With DFT-r2SCAN, we obtain for MgZrPdHg (space group F-43m, No. 216) (remark: without LO-TO splitting) a highest zone-center phonon frequency of 234 cm-1. Calculations on C15 ScNi<sub>2</sub> (at p = 5 GPa) with AM05 (remark: without LO-TO splitting) yield a highest zone-center phonon frequency of 323 cm-1. Calculations on MgZnS2 (space group P-4m2) (+1.5% biaxial strain in the (001) plane, other dimensions held) with SevenNet-l3i5 (machine-learned potential) (remark: without LO-TO splitting) yield a highest zone-center phonon frequency of 324 cm-1. With rVV10, we obtain for C<sub>8</sub>H<sub>5</sub>ClN<sub>4</sub> (space group P-1, No. 2) (at p = 1.5 GPa) (remark: without LO-TO splitting) a highest zone-center phonon frequency of 3139 cm-1. With PET-MAD-S 1.6 (machine-learned potential), we obtain for BaSnAs (space group P2<sub>1</sub>/m, No. 11) (remark: without LO-TO splitting) a highest zone-center phonon frequency of 215 cm-1. Calculations on C<sub>18</sub>H<sub>12</sub>N<sub>2</sub>O<sub>2</sub> (space group P-1, No. 2) with r2SCAN+D3(BJ) (remark: without LO-TO splitting) yield a highest zone-center phonon frequency of 3210 cm-1. With DFT (LDA), we obtain for Hf<sub>3</sub>S (space group P6<sub>3</sub>22, No. 182) (remark: without LO-TO splitting) a highest zone-center phonon frequency of 450 cm-1. Calculations on β-InSe with HSE06+D3 (remark: without LO-TO splitting) yield a highest zone-center phonon frequency of 230 cm-1. When InSe (P63/mmc) is measured, the highest zone-centre phonon is 227 cm⁻¹ (micro-Raman at room temperature).